Simulation summary

compound & symmetry & system & method & remark & average volume per atom [Å³ per atom] & lab value \\
\hline
MgHgZn2S4 & R3m & - & HSE06 hybrid DFT & - & 22 & - \\
In4AgNi & P4/mmm & at 3 GPa & BLYP & - & 24 & - \\
FrRhF6 & R-3 & - & r2SCAN meta-GGA & doubtful: two programs disagree under PBEsol & 18 & - \\
NiFeMn2 & Pmm2 & at 2 GPa & MEAM (force field) & - & 12 & - \\
Cd4ZnS2Se3 & R3m & - & HSE06 hybrid DFT & - & 26 & - \\
ZnY2GeO6 & R3 & - & SevenNet-0 (machine-learned potential) & - & 12 & - \\
AuAg4Ca & R3m & - & DFT (PBEsol) & - & 19 & - \\
LaGeNO2 & Imma & - & MACE-MPA-0+D3(BJ) (machine-learned potential) & - & 12 & - \\
Ru2SrAs2 & I4/mmm & - & HSE06 hybrid DFT & - & 19 & - \\
AlAg4Y & F-43m & - & SCAN+rVV10 & - & 19 & - \\
Al3Ni2Nb & P4/mmm & - & DFT (PBEsol) & - & 13 & - \\
Ca3AuN & Pm-3m & - & HSE03+SOC & - & 22 & volume = 22.42 Å³/atom (diffraction) \\
Ti2VSi3 & Amm2 & -1.6% biaxial strain in the (100) plane & DFT (PBEsol) & - & 13 & - \\
Al2AuPt3Mg4 & C2 & - & r2SCAN meta-GGA & - & 18 & - \\
In2Pt2CdMg & P-4m2 & biaxial ε_∥ = +2%, (001) plane & HSEsol & - & 21 & - \\
Sn2ZnBeAs4 & I-4 & - & HSE06 hybrid DFT & - & 24 & - \\
CrBaF6 & R-3 & - & DFT (PBEsol) & - & 19 & CrBaF6 (R-3m): volume = 13.83 Å³/atom (diffraction) \\
Ag3Te & Pm-3m & - & CHGNet 0.3.0 (machine-learned potential) & - & 21 & - \\
GaAlBSbP2 & C2 & - & DFT-LDA & - & 19 & - \\
Rh2TiHfBa2P4 & C222 & - & SevenNet-l3i5 (machine-learned potential) & - & 22 & - \\
TaSi5C6 & P3m1 & - & GFN1-xTB (tight binding) & - & 12 & - \\
CdAg2GeS3Se & Cm & - & DFT (PBEsol) & - & 23 & - \\
A15 V3Ge & Pm-3n & -2.4% uniaxial strain along [110] & SevenNet-0 (machine-learned potential) & - & 13 & unstrained V3Ge (Pm-3n): volume = 13.48 Å³/atom (diffraction) \\
Bi3SbTe4S2 & Pm & - & r²SCAN+D3(BJ) & - & 31 & - \\